Simulation summary

In experiments on TlI (Pm-3m), the zone-centre TO phonon is 53 cm⁻¹ (CsCl type, infrared absorption). At the optB88-vdW level, CsCl-type TlI (Pm-3m) shows a TO phonon at Γ of 32.9 cm⁻¹. Experiment gives Br5Pb2Rb (I4/mcm) an optical gap of 3.36 eV (tetragonal (NH4)Pb2Br5 type, powder, 300 K, diffuse reflectance UV-Vis). At the HSE06 level, Br$_5$Pb$_2$Rb (I4/mcm, tetragonal) (cell and ions relaxed in r2SCAN+rVV10) shows a calculated band gap of 3.82 eV. According to rev-vdW-DF2, millerite (NiS) (R3m, rhombohedral) has a net magnetic moment of 0.00 μB/atom. Experimentally, Ga3Rh (Cmc21) has a volume of 15.56 Å³/atom (diffraction). According to RPBE, Ga$_3$Rh (P4$_2$/mnm, tetragonal) has a volume of 18.4 Å³/atom. Experimentally, BIn2O12P3 (P63/m) has a volume of 12.42 Å³/atom (293 K, diffraction). According to r2SCAN0, BIn$_2$O$_{12}$P$_3$ (P6$_3$/m, hexagonal) has a volume of 12.5 Å³/atom. In experiments on ReCl3 (R-3m), the volume is 26.13 Å³/atom (diffraction). At the HSE06+D3 level, ReCl3 (R-3m) shows a volume of 24.7 Å³/atom. As measured, Fe12O19Sr (hexagonal M-type hexaferrite, P63/mmc) has a highest zone-centre phonon of 734 cm⁻¹ (film, 300 K, Raman). According to revPBE+D3, Fe$_{12}$O$_{19}$Sr (P6$_3$/mmc, hexagonal) (remark: D3 may have made this false; without LO-TO splitting) has a highest zone-center phonon frequency of 617 cm-1. According to revPBE+D3, CePt (Cmcm, orthorhombic) has a spin moment of Ce of 0.42 μB. As measured, S2Sn (P-3m1) has a = 3.64 Å (hP3). At the RPBE level, 2H-S$_2$Sn (remark: it relaxed far from the starting structure) shows a lattice constant a of 3.739 Å and a lattice constant c of 7.831 Å. Experimentally, GdRh2 (Fd-3m) has a = 7.514 Å (C15 Cu2Mg type). According to vdW-DF3-opt2, cubic Laves phase GdRh$_2$ has a lattice constant a of 7.511 Å. According to PBEsol, F$_5$Mo (C2/m, monoclinic) (remark: it relaxed far from the starting structure) has a spin moment of Mo of 0.41 μB. Experimentally, Y5Sn3 (P63/mcm) has a formation enthalpy of -582.4 kJ/mol (calorimetry). At the revPBE level, Y5Sn3 (P63/mcm) shows a formation energy of -0.75 eV/atom. At the r2SCAN0 level, ferrosilite (FeO$_3$Si) (Pbca, orthorhombic) shows a spin moment of Fe of 3.51 μB. When I6Pb5S2 (C2/m) is measured, the optical gap is 2.0 eV (single crystal, 298 K, approximate value, reflectance). According to vdW-DF-cx, I$_6$Pb$_5$S$_2$ (C2/m, monoclinic) has a calculated band gap of 1.71 eV. According to RPBE, As$_2$LiSn$_2$ (R$\bar{3}$m, rhombohedral) has a lattice constant a of 4.076 Å and a lattice constant c of 26.240 Å. Experimentally, O12Rb2Se4Zn3 (P21/c) has a volume of 17.32 Å³/atom (293 K, diffraction). According to PBE, O$_{12}$Rb$_2$Se$_4$Zn$_3$ (P2$_1$/c, monoclinic) has a volume of 19.0 Å³/atom.